| crystal | symmetry | system | method | remark | result | expt. |
|---|---|---|---|---|---|---|
| B1 gallium arsenide | - | - | DFT-LDA | - | density of states within about 0.2 eV of the Fermi level 0.580 states/eV per atom; mean Fermi velocity 9.454 10⁵ m/s | - |
| B2 MgLi | - | - | optB88-vdW | - | density of states within about 0.2 eV of the Fermi level 0.414 states/eV per atom; mean Fermi velocity 8.937 10⁵ m/s | - |
| CsTlF3 | Fm-3m | +2% (001) biaxial strain | GLLB-SC | - | theoretical smallest direct gap 3.424 eV | - |
| Ta3WMo3 | R3m | -1.5% (0001) biaxial strain | EAM (force field) | - | volume 16.3 Å³ per atom | - |
| ordered HfS0.5SeTe0.5 | P3m1 | pressure: 0.5 GPa | optB86b-vdW | - | density of states within about 0.2 eV of the Fermi level 0.201 states/eV per atom | - |
| platinum diarsenide (PtAs2) | C2/c | - | PET-OMat-S (machine-learned potential) | - | shear modulus (Hill average) 41.08 GPa; Young's modulus (Hill average) 106.1 GPa; Poisson's ratio (Hill average) 0.291; longitudinal speed of sound in a polycrystal 3.885 km/s; transverse speed of sound in a polycrystal 2.107 km/s; elastic Debye temperature 255.2 K | PtAs2 (Pa-3): Debye temperature 325 K (approximate) |
| alpha-TeVO4 | - | [100] axis strained by +4.5%, remaining dimensions unchanged | GGA-PBE | - | mean distance to the nearest neighbour 1.860 Å; shortest distance from V to its first shell of neighbours 1.707 Å; longest distance from V to its first shell of neighbours 2.098 Å | - |
| Ga6As3PSb2 | P1 | -1.5% (001) biaxial strain | GGA-PBEsol | - | mean electron mass 0.03 electron masses | - |
| CdMnTe2 | R3m | - | HSE | not the ground state | net moment 1.25 μB per atom | - |
| Mg2TiGeO6 | R3 | uniaxial [0001] strain of -1.6% | rigid-ion Morse (force field) | - | volume 10.1 Å³ per atom | - |
| CaZnSi2O6 clinopyroxene | - | - | PBE0@PBE | - | theoretical band gap 7.24 eV | - |
| ordered In0.25Ga0.25Al0.5N | P-42m | uniaxial [001] strain of +1.6% | GLLB-SC | - | hole mass (harmonic mean over directions) 0.547 m_e | - |
| ordered GeS0.25Se0.75 | Pm | pressure: 8 GPa | rev-vdW-DF2 | - | lattice constant a 4.012 Å; lattice constant b 3.761 Å; lattice constant c 10.32 Å; density 5.964 g/cm³; mean distance to the nearest neighbour 2.505 Å; shortest distance from Ge to its first shell of neighbours 2.399 Å | - |
| ordered InSe0.625S0.375 | P3m1 | +1.5% shear deformation between [1-100] and [11-20] | BLYP+D3 | - | theoretical band gap 0.45 eV | - |
| ordered Sc0.5In0.25Al0.25N | I-4m2 | +0.8% (100) biaxial strain | GGA-PBEsol | - | lattice constant c 8.813 Å; density 5.395 g/cm³; mean distance to the nearest neighbour 2.138 Å; shortest distance from In to its first shell of neighbours 2.230 Å; longest distance from In to its first shell of neighbours 2.261 Å; strain normal to the (100) plane -0.625 % | - |
| PdNiIn3 | P3m1 | uniaxial [0001] strain of +0.75% | GGA-PBEsol | doubtful | energy relative to the unstrained cell 0.501 meV/atom | - |
| wurtzite GaSb | P63mc | -1% biaxial strain in the (10-10) plane | PET-OMAD-S (machine-learned potential) | - | volume 28.1 Å³ per atom | - |
| Cd2SSe | P-4m2 | -3.6% biaxial strain in the (001) plane | GGA-PBE | - | theoretical smallest direct gap 0.638 eV | - |
| BiNbC2 | P63mc | pressure: 0.5 GPa | PBE+D3(BJ) | - | change in volume -0.988 % | - |
| hafnium silicate (HfSiO4) | C2/m | - | rev-vdW-DF2 | - | theoretical smallest direct gap 4.837 eV | - |
| KAg3Se2 | C2/m | +3% biaxial strain in the (010) plane | r²SCAN | - | energy relative to the unstrained cell 6.814 meV/atom; mean in-plane stress, positive in tension 1.475 GPa | - |
| GeSi2 | Imm2 | - | GGA-PBEsol | - | volume 20.8 Å³ per atom | - |
| monoclinic sodium hydroxide | P21/m | uniaxial [100] strain of -3% | PET-OMat-S (machine-learned potential) | - | volume 11.0 Å³ per atom | unstrained NaOH (P21/m): volume 10.98 Å³/atom (diffraction) |
| rock-salt magnesium sulfide | Fm-3m | uniaxial [001] strain of -0.5% | SevenNet-l3i5 (machine-learned potential) | - | energy relative to the unstrained cell 0.138 meV/atom; uniaxial stress, positive in tension -0.494 GPa | - |
| ordered Sn0.5Ge0.5 | P-3m1 | - | r²SCAN | - | density of states within about 0.2 eV of the Fermi level 0.025 states/eV per atom | - |
| ordered Hf0.5Zr0.5O2 | P-4m2 | uniaxial [110] strain of +1.6% | GGA-PBEsol | - | lattice constant a 3.591 Å; lattice constant c 5.143 Å; density 8.357 g/cm³; mean distance to the nearest neighbour 2.072 Å; shortest distance from Zr to its first shell of neighbours 2.078 Å; longest distance from Zr to its first shell of neighbours 2.078 Å | - |
| silicon carbide (SiC) | P63/mmc | - | PET-OMAD-S (machine-learned potential) | - | energy relative to the P3m1 structure 518.2 meV/atom | - |
| CaSnO2 | R3m | in the unit cell of BaSnO2 | PBE0@PBE | - | theoretical smallest direct gap 3.618 eV | - |
| Ga4N3P | P-6m2 | - | r2SCAN+D3(BJ) | - | volume 17.7 Å³ per atom | - |
| LuAu2In | Fm-3m | +3% (001) biaxial strain | SevenNet-l3i5 (machine-learned potential) | - | energy relative to the unstrained cell 8.408 meV/atom; mean in-plane stress, positive in tension 2.180 GPa | - |
| ordered Sn0.5Ge0.5Se0.875Te0.125 | Pm | uniaxial [100] strain of +1% | DFT-LDA | - | theoretical smallest direct gap 0.681 eV | - |
| lithium bismuthide (Li3Bi) | P63/mmc | uniaxial [0001] strain of -1.6% | GGA-PBE | - | lowest optical phonon at the zone centre (negative if imaginary) 37.65 cm⁻¹ | - |